Formula, Symmetry, Functional, Result, observed
chalcopyrite copper gallium telluride, -, r²SCAN+rVV10, shear modulus 28 GPa; elastic modulus 73 GPa, "Young's modulus 60.4 GPa (chalcopyrite, ultrasound)"
tetragonal Ga4GeSb2Se, I-42m, DFT-HSE06, calculated minimum direct band gap 0.66 eV; calculated energy gap including spin-orbit interaction 0.46 eV, -
Fe6Ga2Al, C2/m, "r²SCAN, from the Fermi surface", mean free-carrier plasma frequency ωpl 5.23 eV, -
tetragonal Ba3Bi2O6, I4/mmm, DFT-HSE06, calculated minimum direct band gap 1.67 eV, -
tetragonal La2CoO4, P42/ncm, r²SCAN+U, incompressibility 131 GPa, -
monoclinic Y3Ti2N4, C2/m, DFT-r2SCAN, crystallographic density Dx 5.46 g/cm³; energy above the convex hull of competing phases 75 meV/atom; atomisation energy per atom 6.26 eV atom⁻¹; density of states at the Fermi level 0.33 per eV per atom, -
TaCoNi2, Pmmn, DFT-r2SCAN, formation energy -0.3 eV atom⁻¹, -
monoclinic ordered CuGaTe1.5S0.5, C2, phonons at Γ and the response to a field (r²SCAN), static permittivity entered in the AMSET transport calculation 13.1; effective polar-mode energy Epo 28 meV, -
cubic Zr3Ni3Sb4, I-43d, Boltzmann equation in the hybrid HSE06, "ratio of largest to smallest principal lattice thermal conductivity at 300 K from the phonon Boltzmann equation at the HSE06 level 1.00; κL along the lowest-κ direction at 300 K (HSE06, BTE) 4.52 W/m-K; mode-averaged phonon linewidth normalized by frequency at 300 K with the HSE06 hybrid functional 0.6 %; average κL at 300 K (HSE06, BTE) 4.52 W/m-K", thermal conductivity 4.588 W/(m K) (300 K)
Ca4Al6O12Te, I-43m, r²SCANh, calculated bandgap energy 4.3 eV, -
Rh2O3, Pbcn, DFT-r2SCAN, "lattice thermal conductivity along the most conductive direction at 300 K (BTE, r2SCAN) 51.94 W/m-K", -
tetragonal yttrium oxyselenide, I4/mmm, DD-r²SCANH with spin-orbit coupling, DD-r2SCANH minimum direct gap minus fundamental gap 0.40 eV, -